Computed values

LuNi (space group #62) by BEEF-vdW -> formation energy -0.50 eV/atom [measured: formation enthalpy = -0.49 eV per atom (give or take 0.023, by high-temperature direct synthesis calorimetry)]
Mn2ZnAs2 (space group #164) by vdW-DF3-opt2 -> formation energy 0.05 eV/atom
gamma′-trinickel aluminide (space group #221) by DFT-PBE -> formation energy -0.43 eV/atom [measured: formation enthalpy = -162 kJ/mol, or -0.4198 eV/atom (solution calorimetry)]
Ag2GeS3 (space group #36) by OFR2 -> formation energy -0.24 eV/atom [measured: formation enthalpy = -198 kJ/mol (298 K, EMF)]
rock salt vanadium mononitride (space group #225) by optB86b-vdW -> formation energy -1.19 eV/atom [measured: formation enthalpy = -218 kJ/mol (face centred cubic)]
L12 CrPt3 (space group #221) by revTPSS -> formation energy -0.25 eV/atom
uranium tetraboride (UB4) (space group #127) by rev-vdW-DF2 -> formation energy -0.51 eV/atom [measured: formation enthalpy = -245.6 kJ/mol (298 K)]
CsSnI3 (space group Pnma) by DFT-r2SCAN (remark: it relaxed far from the starting structure) -> formation energy -1.06 eV/atom
mercurous sulphate (Hg2SO4) (space group #13) by revPBE+D3 -> formation energy -0.90 eV/atom [measured: formation enthalpy = -741.1 kJ/mol (298 K)]
PdPb2 (space group #140) by BLYP -> formation energy -0.18 eV/atom
KY(TeO3)2 (space group Pnma) by BLYP -> formation energy -1.94 eV/atom
Ba2ZnWO6 (space group Fm-3m) by revTPSS -> formation energy -2.48 eV/atom
calcium hexaboride (CaB6) (space group #221) by RPBE -> formation energy -0.41 eV/atom [measured: formation enthalpy = -28.6 kcal/mol (298 K)]
lanthanum(III) sulfide (La2S3) (space group #62) by r2SCAN+D4 -> formation energy -2.55 eV/atom [measured: formation enthalpy = -1184 kJ/mol]
Cs2AgF4 (space group #64) by SCAN -> formation energy -2.35 eV/atom
rhombohedral potassium iodate by r2SCAN0 -> formation energy -0.90 eV/atom [measured: KIO3 (P1): formation enthalpy = -121.69 kcal/mol (298 K)]